1. cubic perovskite LiBaF$_3$: BLYP a 4.079 angstrom; vs measured: a = 3.992 Å (cubic inverse perovskite, powder, diffraction)
2. rock-salt NaH: GGA-PBE a 4.831 angstrom; vs measured: a = 4.88 Å (rock salt, X-ray diffraction)
3. Ba2BiInSe5 (Cmc21): optB86b-vdW a 4.336 angstrom, lattice parameter b 19.101 angstrom, c-axis length 13.171 angstrom; vs measured: a = 4.328, b = 19.117, c = 13.181 Å (293 K, diffraction, on the paper's own axes)
4. EuCd$_2$P$_2$ (P-3m1): vdW-DF2 a 4.495 angstrom, c-axis length 7.349 angstrom; vs measured: a = 4.324, c = 7.179 Å (powder X-ray diffraction)
5. rock-salt LaTe (Fm-3m): revPBE a 6.529 angstrom; vs measured: a = 6.41 Å (rock-salt)
6. hexagonal close-packed Zn: vdW-DF2 (remark: it relaxed far from the starting structure) a 2.678 angstrom, c-axis length 6.318 angstrom; vs measured: a = 2.65, c = 4.93 Å (hcp)
7. spinel CdCr$_2$S$_4$ (Fd-3m): HSEsol a 10.176 angstrom; vs measured: a = 10.217 Å (diffraction)
8. NaIn(TeO$_3$)$_2$ (Pbca): optB88-vdW a 8.219 angstrom, lattice parameter b 13.748 angstrom, c-axis length 10.772 angstrom; vs measured: a = 8.265, b = 13.568, c = 10.673 Å (298 K, diffraction, on the paper's own axes)
9. CsGdHgSe$_3$ (Cmcm): vdW-DF-cx a 4.254 angstrom, lattice parameter b 15.776 angstrom, c-axis length 11.015 angstrom; vs measured: a = 4.238, b = 15.73, c = 11.011 Å (153 K, diffraction, on the paper's own axes)
10. A15 V$_3$Sn (Pm-3n): rev-vdW-DF2 a 4.930 angstrom; vs measured: a = 4.99 Å (polycrystal, powder X-ray diffraction)
11. CsDyZnTe$_3$ (Cmcm): optB88-vdW a 4.411 angstrom, lattice parameter b 16.747 angstrom, c-axis length 11.666 angstrom; vs measured: a = 4.384, b = 16.709, c = 11.619 Å (153 K, diffraction, on the paper's own axes)
12. MnP-type IrSi: BEEF-vdW a 5.591 angstrom, lattice parameter b 3.249 angstrom, c-axis length 6.341 angstrom; vs measured: a = 5.558, b = 3.211, c = 6.273 Å (diffraction, on the paper's own axes)
13. β-UO$_3$: RPBE (remark: it relaxed far from the starting structure) a 4.370 angstrom, lattice parameter b 14.650 angstrom, c-axis length 11.262 angstrom, lattice angle β 84.12 °
14. HoIr (Pm-3m): GGA-PBEsol a 3.361 angstrom; vs measured: a = 3.383 Å (CsCl type)
15. LiV$_3$O$_8$ (P2$_1$/m): B3LYP a 6.867 angstrom, lattice parameter b 3.560 angstrom, c-axis length 11.893 angstrom, lattice angle β 104.95 °
16. demicheleite-(Br) (BiSBr) (Pnma): vdW-DF2 a 8.710 angstrom, lattice parameter b 4.239 angstrom, c-axis length 10.247 angstrom; vs measured: a = 8.02, b = 4.01, c = 9.7 Å (diffraction, on the paper's own axes)